Simulation summary

BSb [F-43m, cubic] by PET-OMat-S (machine-learned potential) => average lattice thermal conductivity at 300 K 345.0 W/m-K, κl,avg (300 K, no isotope scattering) 574.2 W/m-K
Cd2ZnSe3 [I-4m2, tetragonal] by PET-OMAD-S+D3(BJ) (machine-learned potential) => average lattice thermal conductivity at 300 K 4.769 W/m-K, κph(300 K) perpendicular to the c axis 5.160 W/m-K, κl,avg (300 K, no isotope scattering) 4.863 W/m-K [expt.: Cd2ZnSe3 (alloy, P63mc): thermal conductivity = 2.449 W/(m K) (295 K, photopyroelectric diffusivity and effusivity)]
Al3SbAs2 [I-4m2, tetragonal] by PET-OMAD-S (machine-learned potential) (remark: doubtful) => average lattice thermal conductivity at 300 K 31.59 W/m-K, κph(300 K) perpendicular to the c axis 35.49 W/m-K, κl,avg (300 K, no isotope scattering) 31.94 W/m-K
Cd3STe2 [I-4m2, tetragonal] by PET-MAD-S 1.6+D3(BJ) (machine-learned potential) => average lattice thermal conductivity at 300 K 3.123 W/m-K, κph(300 K) perpendicular to the c axis 3.423 W/m-K, κl,avg (300 K, no isotope scattering) 3.162 W/m-K
zinc-blende ZnS, at 4.5 GPa by DFT (PBEsol) => average lattice thermal conductivity at 300 K 45.32 W/m-K, κl,avg (300 K, no isotope scattering) 54.76 W/m-K [expt.: ZnS (cubic, F-43m): thermal conductivity = 27 W/(m K) (single crystal, undoped)]
AlAs, at 2 GPa by DFT (PBEsol) => average lattice thermal conductivity at 300 K 75.25 W/m-K, κl,avg (300 K, no isotope scattering) 75.25 W/m-K [expt.: AlAs (F-43m) at ambient pressure: thermal conductivity = 84 W/(m K) (bulk, approximate value)]
ordered Ga0.5Al0.5As [P3m1, trigonal] by PET-OMAD-S (machine-learned potential) => average lattice thermal conductivity at 300 K 30.04 W/m-K, κph(300 K) perpendicular to the c axis 32.28 W/m-K, κL,c(300 K) 25.58 W/m-K, κl,avg (300 K, no isotope scattering) 30.44 W/m-K [expt.: Ga0.5Al0.5As (alloy, F-43m): thermal conductivity = 11 W/(m K) (alloy)]
LiZnPS4 [I-4, tetragonal], at 3 GPa by PET-MAD-S 1.6+D3(BJ) (machine-learned potential) => average lattice thermal conductivity at 300 K 5.086 W/m-K, κph(300 K) perpendicular to the c axis 4.565 W/m-K, κL,c(300 K) 6.128 W/m-K, κl,avg (300 K, no isotope scattering) 5.147 W/m-K
cubic BaF2 [Fm-3m, cubic], at 8 GPa by PET-OMAD-S+D3(BJ) (machine-learned potential) => average lattice thermal conductivity at 300 K 19.12 W/m-K, κl,avg (300 K, no isotope scattering) 19.28 W/m-K [expt.: BaF2 (cubic, Fm-3m) at ambient pressure: thermal conductivity = 11.7 W/(m K) (286 K)]
Ba2ZnWO6 [Fm-3m, cubic], at 4 GPa by PET-OMat-S (machine-learned potential) => average lattice thermal conductivity at 300 K 4.490 W/m-K, κl,avg (300 K, no isotope scattering) 4.528 W/m-K
rutile SnO2 [P4_2/mnm, tetragonal] by PET-MAD-S 1.6 (machine-learned potential) => average lattice thermal conductivity at 300 K 43.28 W/m-K, κph(300 K) perpendicular to the c axis 36.08 W/m-K, κL,c(300 K) 57.69 W/m-K, κl,avg (300 K, no isotope scattering) 45.91 W/m-K [expt.: thermal conductivity = 0.302 W/(cm K) (ceramic, 310.5 K, 98 wt% SnO2, bulk density 6.56 g/cm3), thermal conductivity = 55 W/(m K) (rutile, in the basal plane), thermal conductivity = 98 W/(m K) (along c, 300 K)]
rock-salt SrTe [Fm-3m], at 4 GPa by PET-MAD-S 1.6 (machine-learned potential) => average lattice thermal conductivity at 300 K 15.87 W/m-K, κl,avg (300 K, no isotope scattering) 16.38 W/m-K
MgBe2N2 [P-3m1], -0.5% uniaxial strain along [0001] by PET-MAD-S 1.6 (machine-learned potential) => average lattice thermal conductivity at 300 K 38.77 W/m-K, κph(300 K) perpendicular to the c axis 43.90 W/m-K, κL,c(300 K) 28.52 W/m-K, κl,avg (300 K, no isotope scattering) 40.75 W/m-K
fluorite-type SrF2, +1.5% biaxial strain in the (110) plane by PET-OMAD-S (machine-learned potential) => average lattice thermal conductivity at 300 K 5.818 W/m-K, κl,avg (300 K, no isotope scattering) 5.824 W/m-K [expt.: unstrained SrF2 (Fm-3m): thermal conductivity = 8 W/(m K) (295 K)]
wurtzite AlP [P63mc] by PET-OMat-S (machine-learned potential) => average lattice thermal conductivity at 300 K 80.12 W/m-K, κph(300 K) perpendicular to the c axis 81.98 W/m-K, κL,c(300 K) 76.41 W/m-K, κl,avg (300 K, no isotope scattering) 80.12 W/m-K [expt.: AlP (F-43m): thermal conductivity = 0.9 W/(cm K), or 90 W/(m K) (300 K); AlP (cubic, F-43m): thermal conductivity = 92 W/(m K); AlP (zincblende, F-43m): thermal conductivity = 0.9 W/(cm K), or 90 W/(m K)]
Ga3P2Sb [I-4m2, tetragonal] by PET-MAD-S 1.6 (machine-learned potential) => average lattice thermal conductivity at 300 K 25.97 W/m-K, κph(300 K) perpendicular to the c axis 29.26 W/m-K, κl,avg (300 K, no isotope scattering) 26.92 W/m-K
O3-NaRhO2 [R-3m], -1.5% biaxial strain in the (0001) plane by PET-OMat-S (machine-learned potential) => average lattice thermal conductivity at 300 K 32.65 W/m-K, κph(300 K) perpendicular to the c axis 45.28 W/m-K, κL,c(300 K) 7.381 W/m-K, κl,avg (300 K, no isotope scattering) 32.69 W/m-K
MgCdZnTe3 [P3m1, trigonal] by PET-OMAD-S (machine-learned potential) (remark: doubtful) => average lattice thermal conductivity at 300 K 4.770 W/m-K, κph(300 K) perpendicular to the c axis 5.114 W/m-K, κL,c(300 K) 4.082 W/m-K, κl,avg (300 K, no isotope scattering) 4.872 W/m-K
InP, at 4 GPa by DFT (PBEsol) => average lattice thermal conductivity at 300 K 53.59 W/m-K, κl,avg (300 K, no isotope scattering) 54.23 W/m-K [expt.: InP (zincblende, F-43m) at ambient pressure: thermal conductivity = 70 W/(m K) (298 K)]
zinc-blende BP by DFT (PBEsol) => average lattice thermal conductivity at 300 K 504.7 W/m-K, κl,avg (300 K, no isotope scattering) 564.8 W/m-K [expt.: thermal conductivity = 490 W/(m K)]
LiF, +0.5% biaxial strain in the (111) plane by DFT (PBEsol) => average lattice thermal conductivity at 300 K 13.15 W/m-K, κph(300 K) perpendicular to the c axis 13.10 W/m-K, κL,c(300 K) 13.26 W/m-K, κl,avg (300 K, no isotope scattering) 13.23 W/m-K [expt.: unstrained LiF (Fm-3m): thermal conductivity = 0.113 W/(cm K) (single crystal, at 273 or 293 K), thermal conductivity = 0.1 W/(cm K) (273 K, lattice part, isotopically pure 7Li), thermal conductivity = 10 W/(m K) (273 K, isotopically pure 7Li)]
InBN2 [P-4m2], -2% biaxial strain in the (001) plane by PET-OMat-S (machine-learned potential) (remark: doubtful) => average lattice thermal conductivity at 300 K 38.31 W/m-K, κph(300 K) perpendicular to the c axis 42.15 W/m-K, κL,c(300 K) 30.62 W/m-K, κl,avg (300 K, no isotope scattering) 38.65 W/m-K
Al2BAs3 [P3m1, trigonal], +2.4% shear strain between [1-100] and [0001] by PET-MAD-S 1.6 (machine-learned potential) => average lattice thermal conductivity at 300 K 45.45 W/m-K, κph(300 K) perpendicular to the c axis 46.69 W/m-K, κL,c(300 K) 42.99 W/m-K, κl,avg (300 K, no isotope scattering) 45.70 W/m-K
CdCl2-type CdBr2, +2.4% biaxial strain in the (0001) plane by PET-OMat-S+D3(BJ) (machine-learned potential) => average lattice thermal conductivity at 300 K 1.203 W/m-K, κph(300 K) perpendicular to the c axis 1.544 W/m-K, κL,c(300 K) 0.521 W/m-K, κl,avg (300 K, no isotope scattering) 1.206 W/m-K
VFeSb [F-43m, cubic] by PET-MAD-S 1.6 (machine-learned potential) => average lattice thermal conductivity at 300 K 17.67 W/m-K, κl,avg (300 K, no isotope scattering) 17.79 W/m-K [expt.: thermal conductivity = 13 W/(m K) (half-Heusler, 298 K)]
α-B, at 2.5 GPa by PET-MAD-S 1.6 (machine-learned potential) => average lattice thermal conductivity at 300 K 103.6 W/m-K, κph(300 K) perpendicular to the c axis 96.73 W/m-K, κL,c(300 K) 117.4 W/m-K, κl,avg (300 K, no isotope scattering) 118.8 W/m-K [expt.: B (phase not stated) at ambient pressure: thermal conductivity = 27 W/(m K) (near room temperature); B (rhombic) at ambient pressure: thermal conductivity = 27.4 W/(m K) (298 K); B (β-rhombohedral, R-3m) at ambient pressure: thermal conductivity = 27.4 W/(m K) (298 K)]
AlBNP [P3m1, trigonal], +0.8% biaxial strain in the (0001) plane by PET-MAD-S 1.6 (machine-learned potential) => average lattice thermal conductivity at 300 K 176.3 W/m-K, κph(300 K) perpendicular to the c axis 202.9 W/m-K, κL,c(300 K) 123.1 W/m-K, κl,avg (300 K, no isotope scattering) 180.6 W/m-K
InAlN2 [R3m] by PET-OMAD-S (machine-learned potential) => average lattice thermal conductivity at 300 K 74.05 W/m-K, κph(300 K) perpendicular to the c axis 80.31 W/m-K, κL,c(300 K) 61.54 W/m-K, κl,avg (300 K, no isotope scattering) 74.79 W/m-K
KZnP [P-6m2] by PET-MAD-S 1.6 (machine-learned potential) => average lattice thermal conductivity at 300 K 7.506 W/m-K, κph(300 K) perpendicular to the c axis 9.810 W/m-K, κL,c(300 K) 2.899 W/m-K, κl,avg (300 K, no isotope scattering) 7.882 W/m-K
ilmenite CdTiO3 [R-3, rhombohedral] by PET-OMat-S (machine-learned potential) => average lattice thermal conductivity at 300 K 4.313 W/m-K, κph(300 K) perpendicular to the c axis 4.351 W/m-K, κL,c(300 K) 4.237 W/m-K, κl,avg (300 K, no isotope scattering) 4.350 W/m-K
rock-salt CaS by DFT (PBEsol) => average lattice thermal conductivity at 300 K 27.59 W/m-K, κl,avg (300 K, no isotope scattering) 29.63 W/m-K
c-BAs, -2.4% biaxial strain in the (111) plane by PET-OMAD-S (machine-learned potential) => average lattice thermal conductivity at 300 K 618.1 W/m-K, κph(300 K) perpendicular to the c axis 633.5 W/m-K, κL,c(300 K) 587.1 W/m-K, κl,avg (300 K, no isotope scattering) 658.0 W/m-K [expt.: unstrained BAs (F-43m): thermal conductivity = 1200 W/(m K) (300 K); unstrained BAs (zincblende, F-43m): thermal conductivity = 1300 W/(m K) (single crystal, 298 K, nearly defect-free), thermal conductivity = 11.4 W/(cm K)]